Calculated properties

According to DFT (PBE), HfSnS4 [Cmmm] (-1.6% biaxial strain in the (001) plane) has a computed VBM–CBM gap of 0.0 eV.

According to PBE+D3(BJ), HfPtSe4 [P2/m, #10] ((100) biaxial strain, ε = -1%) has an a of 5.946 Å, a unit cell dimension b of 3.703 Å, a c-axis lattice parameter of 6.040 Å, a mass per unit volume of 8.615 g/cc, a mean distance to the closest neighbouring atom of 2.572 Å and a shortest Hf–neighbor distance in the first coordination shell of 2.644 Å.

According to DFT-LDA, Se [C2/m, #12] (remark: doubtful) has a DOS within ~0.2 eV of E_F of 0.385 states/eV per atom.

According to DFT (PBE), Ti3Nb2Al11 [P4mm, #99] has a DOS within ~0.4 eV of E_F of 0.405 states/eV per atom.

According to r2SCAN meta-GGA, KAs2 [Fd-3m] (remark: doubtful) has a ΔE_f of -0.2 eV per atom. As measured, KAs2 (phase not stated) has a formation enthalpy of -127.2 kJ/mol (298 K).

According to DFT (PBE), W6C5 [C2/m, #12] ([100] axis strained uniaxially by +1%) has a DOS within ~0.4 eV of E_F of 0.353 states/eV per atom, a strain energy of 1.705 meV per atom and a σ (uniaxial, tension positive) of 4.721 GPa.

At the DFT-LDA level, wurtzite AlSb [P63mc] shows a ΔE_f of -0.2 eV per atom. In experiments on AlSb (sphalerite, F-43m), the formation enthalpy is -12.44 kcal/mol, or -0.2697 eV/atom (298 K, extrapolated from 800 K with constant ΔCp, solid-electrolyte emf).

At the PBE+D3(BJ) level, ordered AlP0.5Sb0.5 [R3m, #160] (at 8 GPa) shows an average volume per atom of 22 Å³ per atom.

According to SevenNet-0 (machine-learned potential), B2 CoAl [Pm-3m, #221] has a polycrystalline P-wave velocity of 6.911 km s⁻¹, a transverse sound velocity v_t of the polycrystalline aggregate of 3.495 km s⁻¹ and a θ_D from elastic constants of 514.8 K. As measured, it has a Debye temperature of 630 K (calorimetric, adiabatic low-temperature calorimetry).

According to DFT (PBE), a sheet of W2S3Se (remark: doubtful) has a CBM depth below vacuum of 4.0 eV.

At the MACE-MPA-0+D3(BJ) (machine-learned potential) level, KNbSe3 [R3m, #160] shows a ΔE_f of -0.8 eV per atom.

According to DFT (PBEsol), MnB2 [P6/mmm, #191] ((0001) biaxial strain, ε = +3%) has an a of 3.077 Å, a c-axis lattice parameter of 2.825 Å, a mass per unit volume of 5.489 g/cc, a mean distance to the closest neighbouring atom of 1.941 Å, a shortest Mn–neighbor distance in the first coordination shell of 2.269 Å and a longest Mn–X distance (X = first-shell neighbor) of 2.269 Å. When unstrained MnB2 (P6/mmm) is measured, a = 3.009, c = 3.039 Å and the density is 5.37 g/cm³ (X-ray density).

At the DFT (PBE) level, CsGeI2Br [C2, #5] shows a direction-averaged hole mass m_h (harmonic mean) of 0.362 m₀ and a relative energy vs. Pmmm ordering of 7.748 meV per atom.

At the PET-OMat-S+D3(BJ) (machine-learned potential) level, Mg3As2 [Pn-3m, #224] ((001) biaxial strain, ε = +0.8%) shows an average volume per atom of 23 Å³ per atom. Experimentally, unstrained Mg3As2 (Pn-3m) has a volume of 22.70 Å³/atom (diffraction).

According to DFT (PBE), TiTaAl6 [C2/m, #12] ((001) biaxial strain, ε = +2%) has a DOS within ~0.2 eV of E_F of 0.296 states/eV per atom.

At the DFT-LDA level, MoPF [P-6m2] shows a net spin moment of 0.1 Bohr magnetons per atom.

According to DFT (PBEsol), ZrSi [Pnma, #62] (in the IrSi lattice) has a mean distance to the closest neighbouring atom of 2.400 Å and a ⟨d⟩ from the Zr site to its 6 NNs of 2.555 Å.

At the revPBE level, LaSb5O12 [R-3m, #166] ((0001) biaxial strain, ε = -2.4%) (remark: doubtful) shows a direction-averaged hole mass m_h (harmonic mean) of 1.742 m₀.

According to PET-OMAD-S (machine-learned potential), In3AsSb2 [P3m1, #156] has a single-crystal elastic constant C44 of 17.97 GPa, a ν_H of 0.301, an empirically estimated Vickers hardness of 3.096 GPa, a polycrystalline P-wave velocity of 3.567 km s⁻¹, a transverse sound velocity v_t of the polycrystalline aggregate of 1.904 km s⁻¹ and a θ_D from elastic constants of 198.5 K.

According to HSE06 hybrid DFT, ordered InP0.5As0.5 [P-4m2, #115] (at 2 GPa) has a computed E_g^dir of 1.140 eV.

At the CHGNet 0.3.0+D3(BJ) (machine-learned potential) level, HfSnO4 [Cmmm, #65] (ε_biax = +2.4% in the (001) plane, all other strains zero) (remark: without LO-TO splitting) shows a highest-frequency Γ mode without LO–TO splitting of 653 1/cm.

According to DFT (PBE), magnetite (Fe3O4) [Fd-3m, #227] ((001) biaxial strain, ε = -2.4%) (remark: not the ground state) has a spin polarization near the Fermi level of -28.22 %, a maximum site-projected spin moment of 3.779 Bohr magnetons and a mean biaxial stress (tension positive) of -2.154 GPa. In the lab, unstrained Fe3O4 (Fd-3m) shows an ordered moment of 3.7 μB (powder, for Fe, 298 K, B (octahedral) site, room temperature uncertain).

According to DFT (PBEsol), face-centered cubic Co has a K_0 of 241 GPa. Experimentally, it has a bulk modulus of 182 GPa (300 K).

According to DFT (PBEsol), Ni2Fe2N [P4/mmm] has a mass per unit volume of 7.955 g/cc, a mean distance to the closest neighbouring atom of 2.003 Å, an a of 3.707 Å, a c-axis lattice parameter of 3.692 Å and an average Ni-site bond length (first coordination sphere) of 2.508 Å.